Task: estimate the EAM (force field) result for cubic Au7Ta (Im-3m) (remark: without LO-TO splitting).
Answer: maximum zone-center phonon frequency (no LO-TO splitting) 124 1/cm

Q: What does DFT-r2SCAN give for cubic Mn3Cr4LuO12 (Im-3)?
A: The magnetic moment is 1.20 μ_B/atom.

Q: What does LDA+U give for LaScCr2O6 (R3) (at 5 GPa) (remark: doubtful)?
A: The directional harmonic mean hole mass ⟨1/mh*⟩⁻¹ is 3.784 m_e.

Q: What does DFT-PBE give for tetrataenite (FeNi) (-1% isotropic strain within the (001) plane)?
A: The magnetic moment is 1.60 μ_B/atom.
When unstrained Fe0.5Ni0.5 (alloy, Fm-3m) is measured, the saturation moment per atom is 1.56 μB (single crystal, 300 K, disordered, volume magnetization).

Q: What does rev-vdW-DF2 give for rhombohedral PbSiBi2 (R3m)?
A: The near-Fermi-level density of states (DOS, window half-width ≈ 0.2 eV) is 0.484 states/eV per atom and the ⟨vF⟩ is 6.640 10⁵ m/s.

Q: What does r2SCAN+D3(BJ) give for trigonal Al2Ga5InS8 (P3m1)?
A: The me* is 0.85 m_e.

Task: estimate the PBE+D3(BJ) result for orthorhombic S (Pbam) (uniaxial [001] strain of +1%).
Answer: mean atomic volume 20.8 Å^3/atom
When unstrained S (Fddd) is measured, the volume is 25.76 Å³/atom (298 K, diffraction).

Task: estimate the MACE-MPA-0 (machine-learned potential) result for Mg2CdCo3O6 (R3) (remark: not the ground state).
Answer: mean atomic volume 12.9 Å^3/atom